DFT results

According to HSEsol, Al3 As3 Ga2 Sb2 (R3m) has a calculated E_g of 0.51 eV.
According to Stillinger-Weber (force field), Cd1 Hg3 Se2 Te2 (Pm) (biaxially strained by -3.6% in the (001) plane, cell otherwise fixed) has an E_strained − E_unstrained of 26.52 meV per atom and an average in-plane normal stress (+ tensile, − compressive) of -3.971 GPa.
According to EAM (force field), W3Mo (R-3m) (+2.4% biaxial strain in the (11-20) plane) has a mean atomic volume of 16.3 Å3/atom.
According to r²SCAN, LiV2O4 spinel has an average DOS within approximately ±0.4 eV of the Fermi level of 0.346 states/eV per atom, a spin polarization near E_F of 94.60 % and a maximum local spin moment of 1.420 μB.
At the EAM (force field) level, Ag1 Cu2 Pd1 (P4/mmm) (biaxially strained by +0.75% in the (001) plane) shows an E_strained − E_unstrained of 0.175 meV per atom and an average in-plane normal stress (+ tensile, − compressive) of 0.247 GPa.
According to GGA-PBEsol, LiC (Immm) (+1.2% biaxial strain in the (001) plane) has an a of 3.616 Å, a lattice constant b of 4.865 Å, a c-axis lattice parameter of 5.285 Å, a density ρ of 1.354 g/cc, an average nearest-neighbor distance of 1.730 Å and a min. C–1NN distance of 1.260 Å. When LiC (Immm) is measured, a = 3.656, b = 4.834, c = 5.442 Å (single crystal, powder X-ray diffraction, on the paper's own axes). When unstrained LiC (orthorhombic, Immm) is measured, the density is 1.3 g/cm³.
According to PET-OMat-S (machine-learned potential), Mo1 N2 W1 (P-3m1) (biaxially strained by -2% in the (0001) plane) has a mean atomic volume of 9.8 Å3/atom.
According to AM05, Ag3Ni3Sn2 (Pmm2) has a ΔE_f of 0.08 eV/atom.
According to PET-OMAD-S (machine-learned potential), TiNbN2 (C2/m) (+1.6% uniaxial strain along [100]) has a mean atomic volume of 10.0 Å3/atom.
According to r²SCAN, a sheet of GeSSe (remark: doubtful) has an electron affinity χ of 5.92 eV.
According to GGA-PBE, fluorite TiO2 (Fm-3m) has a calculated E_g of 1.10 eV. In the lab, TiO2 (phase not stated) shows a band gap of 3.2 eV (pure).
At the rigid-ion Morse (force field) level, O4 Si1 Sn1 (P2) (uniaxially strained by -1.5% along [010]) shows a mean atomic volume of 14.6 Å3/atom.
According to GGA-PBE, a two-dimensional structure of Cl2 Co1 (in-plane uniaxial ε = +0.5%, ⊥ shortest lattice translation) has an electron affinity χ of 5.89 eV.
According to LDA, cubic SrTiO3 (biaxially strained by -2% in the (001) plane) has a lowest zone-center optical phonon frequency (negative if imaginary) of -133.8 1/cm and a direction-averaged optical dielectric constant of 6.324. In the lab, unstrained SrTiO3 (perovskite, Pm-3m) shows an electronic permittivity of 5.2.
According to GGA-PBE, Ca1 Ni4 Pb1 Si2 (P-6m2) has an average DOS within approximately ±0.2 eV of the Fermi level of 0.661 states/eV per atom.
According to GGA-PBE, 4H-SiC (biaxially strained by -0.75% in the (0001) plane) has a mean atomic volume of 10.4 Å3/atom. Experiment gives unstrained SiC (24-layer polytype, R3m) a volume of 10.37 Å³/atom (diffraction).
At the GGA-PBEsol level, Al2 As7 Ga2 In3 (R3m) (biaxially strained by -0.5% in the (0001) plane) (remark: doubtful: the gap is so narrow that the bands may be crossed or inverted) shows a calculated E_g of 0.03 eV.
At the GGA-PBEsol level, epsilon-TaN (P-62m) (uniaxially strained by -1.6% along [0001]) shows an a of 5.203 Å, a c-axis lattice parameter of 2.851 Å, a density ρ of 14.53 g/cc, an average nearest-neighbor distance of 2.077 Å, a min. Ta–1NN distance of 2.043 Å and a longest Ta bond length in the first coordination shell of 2.145 Å. In the lab, unstrained TaN (ε, hexagonal, P-62m) shows a = 5.191, c = 2.906 Å and a density of 13800 kg/m³.
At the GGA-PBEsol level, Al1 Ni1 (R-3m) (biaxially strained by +3% in the (0001) plane) shows a mean atomic volume of 12.7 Å3/atom. Experimentally, unstrained Al1 Ni1 (Pm-3m) has a volume of 11.96 Å³/atom (diffraction).
At the LDA level, Zn2Ga2S5 (P-3m1) shows a ΔE_f of -0.66 eV/atom.
At the r²SCAN level, HfTiO4 (P21) (+1% uniaxial strain along [001]) shows a mean atomic volume of 10.6 Å3/atom.
At the GGA-PBEsol level, Co1 Si1 Ti1 (P-62m) (biaxially strained by -4.5% in the (0001) plane) shows a strain component in the direction normal to (0001) of 4.240 %.
At the GGA-PBEsol level, Cd1 Ti1 (P4/nmm) shows a mean atomic volume of 18.2 Å3/atom. In experiments on it, the volume is 18.88 Å³/atom (diffraction).
At the GGA-PBEsol level, a two-dimensional structure of Bi2 Se2 Te1 (in-plane ε_xx = ε_yy = +1.6%) shows an ionization potential of 6.15 eV.